{"compound": "HgCu5", "space_group": "Amm2, orthorhombic", "method": "DFT (PBEsol)", "ΔHf [eV atom⁻¹]": 0.10}
{"compound": "HgZn4S2Te3", "space_group": "Cm", "method": "Stillinger-Weber (force field)", "B0 [GPa]": 74}
{"compound": "Fe6CoAl", "space_group": "P4/mmm, tetragonal", "method": "DFT (PBEsol)", "net magnetic moment μ [Bohr magnetons per atom]": 1.90}
{"compound": "stannite Cu2CdGeTe4", "system": "uniaxial [001] strain of +1%", "method": "r2SCAN meta-GGA", "strain energy [meV per atom]": 0.308, "applied uniaxial stress (σ > 0 for tension) [GPa]": 0.374}
{"compound": "V2CrMo3Mn6", "space_group": "I4mm, tetragonal", "method": "r2SCAN meta-GGA", "length of lattice vector a [Å]": 4.061, "c lattice constant [Å]": 17.88, "density [g/cc]": 8.690, "mean nearest-neighbour (NN) spacing [Å]": 2.470, "distance from manganese to the closest atom in its first coordination shell [Å]": 2.427, "d_max from Mn to its first coordination shell [Å]": 2.872}
{"compound": "C4H4GaI3N2", "space_group": "P-1, triclinic", "method": "HSE06+D3(BJ)", "theoretical E_gap [eV]": 3.33}
{"compound": "MnCo", "space_group": "Pm-3m, cubic", "system": "under uniaxial strain of +4.5% in the [001] direction, other dimensions fixed", "method": "MS1", "density of states N(E) averaged over approximately EF ± 0.2 eV [states/eV per atom]": 0.749, "mean magnitude of the group velocity on the Fermi surface [10⁵ m/s]": 3.686, "spin polarization near the Fermi level [%]": 75.82, "highest spin magnetic moment among all atomic sites [Bohr magnetons]": 3.102, "strain energy [meV per atom]": 18.00, "applied uniaxial stress (σ > 0 for tension) [GPa]": 11.33}
{"compound": "In2Al5P6As", "space_group": "R3m, rhombohedral", "system": "(11-20) in-plane biaxial strain of -0.75%", "method": "PET-OMAD-S (machine-learned potential)", "strain energy [meV per atom]": 1.163, "half-trace of the in-plane stress tensor (compression negative) [GPa]": -1.111}
{"compound": "Co5RhPt2", "space_group": "P3m1, trigonal", "method": "MACE-MPA-0 (machine-learned potential)", "ΔHf [eV atom⁻¹]": 0.04}
{"compound": "C16H22O8", "space_group": "P-1, triclinic", "system": "under an applied pressure of 1 GPa", "method": "HSE06+D3(BJ)", "lowest optical phonon frequency at Γ (imaginary shown as negative) [cm⁻¹]": 54.69}
{"compound": "bismuth(III) fluoride (BiF3)", "space_group": "Cmcm, orthorhombic", "expt.": "BiF3 (Fm-3m): volume 12.09 Å³/atom (295 K, diffraction)", "method": "r2SCAN+D3(BJ)", "remark": "doubtful: two programs disagree under rev-vdW-DF2", "V/N [Å^3/atom]": 13.4}
{"compound": "ordered Ba0.5Ca1.5Rh3Cu", "space_group": "R3m, rhombohedral", "system": "uniaxial [0001] strain of -1.2%", "method": "DFT (PBEsol)", "density of states N(E) averaged over approximately EF ± 0.4 eV [states/eV per atom]": 0.926, "strain energy [meV per atom]": 1.056, "applied uniaxial stress (σ > 0 for tension) [GPa]": -1.699}
{"compound": "KNa2Au3AsP", "space_group": "Cm, monoclinic", "system": "ordered Cm structure", "method": "r2SCAN meta-GGA", "theoretical E_gap [eV]": 0.37}
{"compound": "Ag2CuAu9", "space_group": "C2/m, monoclinic", "method": "HISS+SOC", "theoretical E_gap [eV]": 0.00}
{"compound": "Ge2H6O2S", "space_group": "Cmcm, orthorhombic", "system": "uniaxial [010] strain of -1.5%", "method": "rVV10", "V/N [Å^3/atom]": 13.6}
{"compound": "Al2SSe2", "space_group": "Cc, monoclinic", "system": "uniaxial [001] strain of +1%", "method": "DFT-LDA", "theoretical direct gap Eg,dir [eV]": 2.398}
{"compound": "Ti3SiB", "space_group": "Cmcm", "system": "at 4 GPa", "method": "r2SCAN meta-GGA", "d_max from B to its first coordination shell [Å]": 2.196, "ΔV/V [%]": -2.531}
{"compound": "CoPt", "space_group": "R-3m, rhombohedral", "system": "under an applied pressure of 9 GPa", "expt.": "CoPt (P4/mmm) at ambient pressure: volume 13.34 Å³/atom (diffraction)", "method": "EAM (force field)", "V/N [Å^3/atom]": 12.4}
{"compound": "RbO4Cl", "space_group": "P42/nmc", "method": "DFT (PBEsol)", "elastic stiffness coefficient c33 [GPa]": 34.85, "elastic stiffness coefficient c44 [GPa]": 1.32, "Poisson's ratio νH in the Hill approximation": 0.353}
{"compound": "RbTaBr6", "space_group": "R-3m, rhombohedral", "method": "PET-MAD-S 1.6 (machine-learned potential)", "ΔHf [eV atom⁻¹]": -1.47}
{"compound": "Ag5In2", "space_group": "P-1", "method": "r2SCAN meta-GGA", "density of states N(E) averaged over approximately EF ± 0.2 eV [states/eV per atom]": 0.267}
{"compound": "Ti2CoPtSi2", "space_group": "R3m", "method": "DFT (PBEsol)", "ΔHf [eV atom⁻¹]": -0.53}
{"compound": "Ag7Al", "space_group": "P-1, triclinic", "method": "HISS", "theoretical E_gap [eV]": 0.00}
{"compound": "NiV2Si2", "space_group": "P4/mbm", "method": "SevenNet-0 (machine-learned potential)", "ΔHf [eV atom⁻¹]": -0.55}